Simulation summary

Ta4Ru [I4/m, no. 87] by r²SCAN+rVV10 -> V/N 16.9 Å^3/atom
M'-fergusonite holmium orthotantalate by hybrid DFT (HSE06) -> V/N 12.1 Å^3/atom
cubic pyrochlore calcium pyrotantalate by DFT (r2SCAN) -> V/N 12.9 Å^3/atom [experimental value: volume 12.67 Å³/atom (diffraction)]
K2Ge2Si2O7 [P-3m1, no. 164] by DFT (r2SCAN) -> V/N 14.8 Å^3/atom